At the r²SCAN level, rhombohedral boron monophosphide (R3m) shows a heat of formation of -0.48 eV atom⁻¹. As measured, BP (cubic, F-43m) has a formation enthalpy of -27.6 kcal/mol (298 K).
At the r²SCAN level, tetragonal Li2Pd2H (lithium palladium hydride) (P4/mmm) shows a heat of formation of -0.39 eV atom⁻¹.
At the r²SCAN level, Zn5Al (P63/mmc) shows a heat of formation of 0.03 eV atom⁻¹.
According to r²SCAN+rVV10, tetragonal GaTh2N2 (gallium thorium nitride) (P4/nmm) has a heat of formation of -1.37 eV atom⁻¹.
At the r²SCAN level, orthorhombic ScReGe2 (scandium rhenium germanide) (Pbam) shows a heat of formation of -0.51 eV atom⁻¹.
According to r²SCAN+rVV10, BiSBr (P4/nmm) has a heat of formation of -0.50 eV atom⁻¹. Experimentally, BiSBr (Pnma) has a formation enthalpy of -168.2 kJ/mol (powder, 298 K, decomposition pressure measurements).
According to r²SCAN, GaSiP3 (Pnma) has a heat of formation of -0.23 eV atom⁻¹.
At the r²SCAN level, orthorhombic platinum(IV) oxide (Pnma) shows a heat of formation of -0.59 eV atom⁻¹. In the lab, PtO2 (phase not stated) shows a formation enthalpy of -134 kJ/mol (298 K).
According to r²SCAN, cubic Y3MgAg4 intermetallic (Im-3m) has a heat of formation of -0.25 eV atom⁻¹.
According to r²SCAN+rVV10, monoclinic KAu(SO4)2 (C2/c) has a heat of formation of -1.37 eV atom⁻¹.
According to r²SCAN, cubic Na2Ba2O (sodium barium oxide) (Fd-3m) has a heat of formation of -1.04 eV atom⁻¹.
According to r²SCAN, orthorhombic NaBaI3 (sodium barium iodide) (Pnma) has a heat of formation of -1.84 eV atom⁻¹.
At the r²SCAN+rVV10 level, BaPd2P2 (I4/mmm) shows a heat of formation of -0.84 eV atom⁻¹.
According to r²SCAN, rhombohedral TlAg2RhF6 (thallium silver rhodium fluoride) (R-3) has a heat of formation of -1.60 eV atom⁻¹.
According to r²SCAN, orthorhombic cesium diiodobromide (Pnma) has a heat of formation of -1.06 eV atom⁻¹.
According to r²SCAN+rVV10, tetragonal HfAl7 intermetallic (P4/mmm) has a heat of formation of -0.19 eV atom⁻¹.
According to r²SCAN, hexagonal ScPt2Al intermetallic (P63/mmc) has a heat of formation of -1.25 eV atom⁻¹.
According to r²SCAN+rVV10, orthorhombic Ca3PtO4 (calcium platinum oxide) (Immm) has a heat of formation of -2.60 eV atom⁻¹.
At the r²SCAN+rVV10 level, monoclinic KBeBr3 (potassium beryllium bromide) (C2/m) shows a heat of formation of -1.50 eV atom⁻¹.
According to r²SCAN, cubic HfRe intermetallic (Fd-3m) has a heat of formation of -0.13 eV atom⁻¹.
According to r²SCAN+rVV10, trigonal Ba2H3I (P-3m1) has a heat of formation of -1.08 eV atom⁻¹.
According to r²SCAN+rVV10, monoclinic RaTeI (C2/m) has a heat of formation of -1.73 eV atom⁻¹.
At the r²SCAN level, CaCu (Cmcm) shows a heat of formation of -0.11 eV atom⁻¹.
According to HSE06, chalcopyrite CdSnP2 (I-42d) has a heat of formation of -0.17 eV atom⁻¹. Experiment gives it a formation enthalpy of -89.8 kJ/mol.